Calculated properties

At the DFT-LDA level, SrIr2Ge2 (space group I4/mmm) shows a cell volume per atom of 18.1 A^3/atom. According to HSE06+D3, CuCd2AlS4 (space group Pmn21) has a cell volume per atom of 21.0 A^3/atom. According to HSE, CuRhSnS4 (space group P4122) has a cell volume per atom of 18.7 A^3/atom. At the HSE06+D3 level, Sn8Ge(SCN)7NSF8 (space group Cm) shows a cell volume per atom of 19.6 A^3/atom. At the r2SCANh level, Sr8Bi11SbO38 (space group P2) shows a cell volume per atom of 15.6 A^3/atom. According to r²SCAN, Y2RhSi2 (space group C2/m) has a cell volume per atom of 19.6 A^3/atom. According to r²SCAN, Zr2NbC3 (space group Pnma) has a cell volume per atom of 12.4 A^3/atom. According to r²SCAN, PtGaO4 (space group I41md) has a cell volume per atom of 10.4 A^3/atom. At the revTPSS level, La2Ni3Zn (space group Fmmm) shows a cell volume per atom of 19.4 A^3/atom. At the r²SCAN level, BaIrIn2 (space group Cmcm) shows a cell volume per atom of 26.3 A^3/atom. In experiments on it, the volume is 25.71 Å³/atom (diffraction). According to r²SCAN, CuAlP2S6 (space group R3) has a cell volume per atom of 20.8 A^3/atom. According to r²SCAN, CaCuF5 (space group C2/c) has a cell volume per atom of 13.8 A^3/atom. According to r²SCAN, AuGa (space group P21/m) has a cell volume per atom of 17.8 A^3/atom. Measurements on AuGa (Pnma) find a volume of 17.14 Å³/atom (diffraction). According to GGA-PBEsol, YFe2Si2 (space group I4/mmm) has a cell volume per atom of 14.5 A^3/atom. At the r²SCAN level, Ti2Be2Ga (space group P4/mbm) shows a cell volume per atom of 12.9 A^3/atom. At the r²SCAN level, Ca2Pb3O8 (space group C2/m) shows a cell volume per atom of 15.3 A^3/atom.